- Yb₂VO₄ [P4₂/ncm]: r2SCAN+U largest atomic moment 1.46 μB, magnetisation 0.14 T, size of the spin polarisation at Fermi level 100 %, lead of parallel spins over the best other order 23 meV per magnetic atom
- cubic GaV₄Se₈: PBE largest atomic moment 1.17 μB, magnetisation 0.22 T, size of the spin polarisation at Fermi level 100 %, lead of parallel spins over the best other order 12 meV per magnetic atom [measured: GaV4Se8 (rhombohedral distorted lacunar spinel, R3m): saturation moment per atom 0.06538 μB (1.8 K, SQUID magnetometry)]
- MgTiH₄ [P4/mmm]: r2SCAN largest atomic moment 0.82 μB, magnetisation 0.00 T, size of the spin polarisation at Fermi level 0.0 %, lead of parallel spins over the best other order -110.8 meV per magnetic atom
- tetragonal potassium chromium trifluoride: r2SCAN+U largest atomic moment 3.10 μB, magnetisation 0.00 T [measured: KCrF3 (monoclinic perovskite (I112/m), C2/m): ordered moment 3.34 μB (for Cr, 10 K, neutron powder diffraction)]
- Cs₃CoFeO₅ [C222₁]: r2SCAN+U largest atomic moment 3.63 μB, magnetisation 0.00 T, lead of parallel spins over the best other order -290 meV per magnetic atom
- UMgRu₂ [Fm3̄m]: PBE largest atomic moment 1.24 μB, magnetisation 0.20 T, size of the spin polarisation at Fermi level 69 %, lead of parallel spins over the best other order 33 meV per magnetic atom
- Mn₄NiZnB₄ [Pmm2]: r2SCAN largest atomic moment 2.87 μB, magnetisation 1.30 T, size of the spin polarisation at Fermi level 12 %, lead of parallel spins over the best other order 36 meV per magnetic atom
- NiTcO₂(OH)₂ [Fdd2]: r2SCAN largest atomic moment 1.62 μB, magnetisation 0.00 T, lead of parallel spins over the best other order -158 meV per magnetic atom
- La₂NiCrO₆ [P1̄]: r2SCAN largest atomic moment 1.75 μB, magnetisation 0.40 T, lead of parallel spins over the best other order 11 meV per magnetic atom
- NbF3 [Ibam]: r2SCAN largest atomic moment 0.97 μB, magnetisation 0.00 T, lead of parallel spins over the best other order -9.1 meV per magnetic atom
- MoO(PO4) [P4/n]: r2SCAN largest atomic moment 0.40 μB, magnetisation 0.00 T, lead of parallel spins over the best other order -1 meV per magnetic atom
- KWF₆ [Immm]: r2SCAN+U (remark: the magnetic order is undecided) largest atomic moment 0.45 μB, magnetisation 0.06 T, lead of parallel spins over the best other order 0.0 meV per magnetic atom
- KNa₂CrO₄ [I4̄2m]: r2SCAN+U largest atomic moment 0.78 μB, magnetisation 0.00 T, lead of parallel spins over the best other order -1 meV per magnetic atom
- Rh2ZrIn [Fm-3m]: r2SCAN largest atomic moment 0.20 μB, magnetisation 0.07 T, size of the spin polarisation at Fermi level 13 %, lead of parallel spins over the best other order 3 meV per magnetic atom
- NaVSi₂O₆ [Pbcn]: r2SCAN+U largest atomic moment 1.52 μB, magnetisation 0.00 T, lead of parallel spins over the best other order -8 meV per magnetic atom
- Li2CoF5 [C2/c]: r2SCAN largest atomic moment 3.06 μB, magnetisation 0.00 T, lead of parallel spins over the best other order -10 meV per magnetic atom